First-principles data

According to r2SCAN, monoclinic RbAgAlF6 (C2) has a calculated energy gap of 0.00 eV. According to HSE06, tetragonal InAlP2 (P-4m2) ((001) in-plane biaxial strain of +3%) has a calculated energy gap of 2.34 eV. Experimentally, Al0.5In0.5P (alloy, F-43m) has a smallest direct gap of 2.69 eV (film, 5 K). At the HSE03 level, cubic spinel CdIn2O4 ((110) in-plane biaxial strain of +2%) shows a calculated energy gap of 2.11 eV. At the M08-SO level, monoclinic CoPb2I6 (C2/m) shows a calculated energy gap of 4.94 eV. At the r2SCAN0 level, tetragonal Cd4SbAsI2 (I-4) shows a calculated energy gap of 2.23 eV. According to rev-vdW-DF2, triclinic Ba3SrN4Br2 (P1) has a calculated energy gap of 0.00 eV. At the HISS+SOC level, trigonal KCdSbCl6 (P312) ((0001) biaxial strain, ε∥ = -3%, ε⊥ = 0) shows a calculated energy gap of 4.33 eV. At the r2SCAN level, tetragonal Cs3AgBr2 (I4/mmm) shows a calculated energy gap of 1.84 eV. According to r2SCAN, InS (Pnnm) (+1.6% biaxial strain in the (001) plane) has a calculated energy gap of 1.78 eV. Experiment gives unstrained InS (Pnnm) a band gap of 1.9 eV (single crystal, 300 K, optical measurements). At the mBJ level, monoclinic Be2Si2P3As (C2) shows a calculated energy gap of 1.77 eV. At the r2SCAN level, HfSiO4 (I41/amd) shows a calculated energy gap of 6.02 eV. In the lab, HfSiO4 (amorphous) shows a band gap of 6.0 eV. According to r2SCAN+rVV10, tetragonal Ti3FeRh2 (P4/mmm) has a calculated energy gap of 0.00 eV. At the evGW0@r2SCAN level, monoclinic Sr2ScSbO6 (C2/m) shows a calculated energy gap of 6.62 eV. At the HSE06 level, tetragonal K2NaInF6 (I4/m) shows a calculated energy gap of 7.68 eV. According to HSE06, trigonal YBiO2S (P3m1) (lattice fixed to that of LaBiO2S) has a calculated energy gap of 3.25 eV. According to HSE12s, ZnMoN2 (P63/mmc) (-1.5% biaxial strain in the (10-10) plane) has a calculated energy gap of 1.03 eV.